Simulation summary

We ran MS-B86bl on Hf4ZrCo5 (P4/mmm) and found that its net spin moment is 0.50 μB/atom.
When Lu5Se4O (I4/mmm) is calculated with PBEsol, the average volume per atom is 20.0 Å³/atom.
When Ag2CdGeO3Se (Cm) is calculated with PBEsol, the elastic Debye temperature θ_D is 166.2 K.
When Ti6IrCu (Pm-3) is calculated with SevenNet-l3i5 (machine-learned potential) (remark: without LO-TO splitting), the highest-frequency Γ mode without LO–TO splitting is 288 cm-1.
We ran PET-OMat-S (machine-learned potential) on V2MnRu3 (P4/mmm) (remark: not the ground state; without LO-TO splitting) and found that its highest-frequency Γ mode without LO–TO splitting is 266 cm-1.
When Cu5AgP (P4/mmm) (+6.75% shear strain between [110] and [001]) is calculated with SOGGA, the optical reflectivity at a wavelength of 589 nm is 60.15 %, the real part of the complex refractive index at 589 nm is 2.166, the k at 589 nm is 3.423, the real part of the complex refractive index at 193 nm is 1.305 and the k at 193 nm is 1.651.
Experiment gives ZrPo (P63/mmc) a volume of 24.30 Å³/atom (diffraction). We ran PBEsol+SOC on ZrPo (P63/mmc) and found that its average volume per atom is 25.1 Å³/atom.
We ran r2SCAN on Ag4In3 (I4/mmm) and found that its cell length a is 3.684 Å, its lattice constant c is 20.73 Å, its density ρ is 9.158 g/cm^3 and its nearest-neighbor distance averaged over all atoms is 2.868 Å.
We ran PET-OMat-S+D3(BJ) (machine-learned potential) on Cd5ZnS5Se (Cm) and found that its Hill shear modulus is 17.53 GPa, its Young's modulus E in the Hill approximation is 47.84 GPa, its Poisson's ratio (Hill) is 0.364, its isotropic aggregate V_P is 4.113 km s⁻¹, its v_t (polycrystal) is 1.901 km s⁻¹ and its elastic Debye temperature θ_D is 218.9 K.
We ran r2SCAN on LiTiRhSn (F-43m) and found that its average volume per atom is 15.4 Å³/atom.
Measurements on PbO (Pbcm) find a band gap of 2.67 eV (orthorhombic, 300 K, indirect). When beta-PbO (Pbcm) is calculated with HSE06, the calculated energy gap is 2.95 eV.
When NiAg (Pmma) (spin-restricted) is calculated with RPA@PBEsol (remark: doubtful: it includes the strain energy of another functional's geometry), the energy with respect to the ferromagnetically initialized state is 10.26 meV per Ni atom.
We ran vdW-DF-cx+SOC on PuS (Pm-3m) and found that its D(E) averaged from about 0.2 eV below to about 0.2 eV above E_F is 1.720 states/eV per atom, its maximum spin magnetic moment on a single atom is 5.146 μB and its largest magnitude of the atomic orbital moment μ_L is 2.111 μB.
When Ba2CuO2F (R-3m) is calculated with PBEsol, the bulk elastic modulus is 50 GPa.
We ran PBEsol on Ru2As3N (Pm) and found that its average volume per atom is 14.6 Å³/atom.
We ran PET-MAD-S 1.6 (machine-learned potential) on Pt6AlIn (P4/mmm) (P4/mmm atomic arrangement with 33% mixed pairs) and found that its average volume per atom is 15.5 Å³/atom.
When Fe5BGe2 (I4/mcm) (+3% biaxial strain parallel to (100)) is calculated with PET-OMat-S (machine-learned potential), the strain-induced change in total energy is 13.10 meV per atom and the mean biaxial stress (tension positive) is 5.959 GPa.
We ran r²SCAN+D3(BJ) on C16H6N4O4 (P21) and found that its b lattice parameter is 8.427 Å, its lattice constant c is 20.19 Å, its density ρ is 1.671 g/cm^3, its nearest-neighbor distance averaged over all atoms is 1.204 Å, its ∠(a, c) of the conventional cell is 91.41 degrees and its d_min(O–first shell) is 1.219 Å.
We ran PBEsol on Fe6TlSn (P4/mmm) and found that its ΔH_f is 0.23 eV/atom.
We ran r2SCAN on HfTiAg10 (I4/mmm) (uniaxial [001] strain of -0.5%) and found that its average volume per atom is 17.5 Å³/atom.
When Nb2MoAl (Pm-3m) is calculated with MS1, the D(E) averaged from about 0.4 eV below to about 0.4 eV above E_F is 0.750 states/eV per atom and the total-energy difference E − E(ordered Fm-3m) is -46.01 meV per atom.
We ran HSE06 on CsO2Cl (Cmcm) (+3% biaxial strain parallel to (100)) and found that its average volume per atom is 25.0 Å³/atom.
We ran AM05 on ZnSnO3 (I4/mcm) and found that its wavenumber of the lowest-lying optical phonon at the Brillouin zone centre (negative if imaginary) is -315.0 cm-1.
We ran optB88-vdW on BaHg2Bi4 (Cmmm) and found that its calculated energy gap is 0.00 eV.
We ran r2SCAN on Li2PtBr6 (Fm-3m) and found that its ΔH_f is -0.92 eV/atom.
Measurements on NbS2 (phase not stated) find a formation enthalpy of -356 kJ/mol (298.15 K). We ran rVV10 on NbS2 (R-3m) and found that its ΔH_f is -1.14 eV/atom.
When Ag8In3Sn (R3m) is calculated with PBEsol, the D(E) averaged from about 0.4 eV below to about 0.4 eV above E_F is 0.337 states/eV per atom.
We ran HSE06 on La2FeTe (R-3m) and found that its average volume per atom is 32.3 Å³/atom.
When Li2MgI4 (Cmmm) is calculated with AM05, the ΔH_f is -1.34 eV/atom.
We ran LDA on CdGe2Br6 (C2/m) and found that its average volume per atom is 27.2 Å³/atom.
When InGaS3 (P61) (+2% biaxial strain parallel to (0001)) is calculated with PBEsol, the effective mass of electrons is 0.22 mₑ.
We ran r2SCAN on MnBiAsO5 (P-1) and found that its maximum spin magnetic moment on a single atom is 4.533 μB.